DFT results

compound	symmetry	case	theory	remark	result	measured
tetragonal AlGa2As3	I-4m2	-	GFN1-xTB (tight binding)	-	incompressibility 59 GPa	-
orthorhombic Mg6SiSn2	Immm	-	PET-MAD-S 1.6 (machine-learned potential)	-	enthalpy of formation -0.2 eV/atom	-
rhombohedral ordered ZnSe0.5Te0.5(11-20) surface	R3m	film 8.3 angstroms in thickness	HSE06@PBE	-	EA 3.3 eV	-
cubic TiNbRu2(110) surface	Fm-3m	film 4.4 angstroms in thickness	DFT (r2SCAN)	-	work function 4.3 eV	-
Sb4SeSTe4	Pm	-	DFT (PBEsol)	doubtful: it includes the strain energy of another functional's geometry	Sb2SeTe2–Sb2STe2 mixing energy (P21/m endmembers as reference) -0.020 meV/atom	-
monoclinic AgAl	Pm	Si on the Al site (SiAl) (site 2 of 4), 1 in every 16 substituted	DFT (r2SCAN)	-	unit-cell parameter a 5.640 angstrom; b 2.890 angstrom; unit-cell edge length c 8.051 angstrom; average distance from the dopant site to its 12 nearest neighbors 2.837 angstrom; relative variation of the volume per atom -0.188 %	-
triclinic ordered Ta0.75Nb0.25NO	P1	-	DFT (PBE)	doubtful	electron band mass 0.92 m0	-
orthorhombic VPtNi(110) surface	Pmmm	film 6.4 angstroms in thickness	DFT (PBEsol)	-	DOS within ~0.2 eV of EF 0.812 states/eV per atom	-
zinc-blende SiGe	F-43m	(110) surface, 5.9 Å film, hydrogen-capped	DFT (LDA)	-	EA 3.2 eV	-
rhombohedral ordered Hg0.2Zn0.8Se0.1S0.5Te0.4	R3m	-	PET-OMAD-S (machine-learned potential)	-	enthalpy of formation -0.5 eV/atom	-
stishovite (silicon(IV) oxide)	P42/mnm	(001) facet, film 12.1 angstroms in thickness	DFT (LDA)	-	EA 4.3 eV	SiO2 (amorphous): electron affinity 0.9 eV (300 K, approximate)
FeCo5	P-6m2	(11-20) surface, 7.4 Å film	DFT (r2SCAN)	doubtful: it includes the strain energy of another functional's geometry	surface energy 2.3 J/m2	-
cubic Bi5Si3	Pm-3m	-	PET-OMat-S (machine-learned potential)	doubtful: the cell and its end members may not have kept one structure	mixing enthalpy (reference states: Si and Bi, both in space group Pm-3m) 280.4 meV/atom	-
MnP-type PdSi	Pnma	-	DFT (PBEsol)	-	unit-cell parameter a 5.543 angstrom; b 3.454 angstrom; unit-cell edge length c 6.076 angstrom; crystallographic density Dx 7.680 g/cm³; mean nearest-neighbour distance 2.430 angstrom; shortest interatomic distance 2.430 angstrom	a = 5.65, b = 3.4, c = 6.15 Å (powder, X-ray diffraction, on the paper's own axes), density 7.76 g/cm³ (MnP type)
inverse spinel magnesium gallium oxide	Imma	neutral Ga-on-Mg antisite defect (GaMg), pure-element reservoirs, 28-atom supercell	DFT (PBEsol)	-	defect formation enthalpy ΔHf 3.4 eV	-
orthorhombic ordered Ba0.75Sr0.25SnO3	Pmm2	-	AM05	doubtful: it includes the strain energy of another functional's geometry	SrSnO3–BaSnO3 mixing energy (Imma endmembers as reference) 6.206 meV/atom	-